Calculated properties

crystal, space group, method, calculated band gap [eV], measured
orthorhombic TaON (tantalum oxynitride), Pmn21, DFT-HSE06, 2.08, "TaON (P21/c): band gap 2.4 eV (powder, diffuse reflectance)"
orthorhombic HgZn2Al2, Immm, r2SCAN+rVV10, 0.00, -
TlSe-type thallium indium diselenide, -, DFT-HSE06, 1.21, band gap 1.12 eV (thermal gap from electrical transport)
orthorhombic RbHfON, Pbca, DFT-r2SCAN, 2.39, -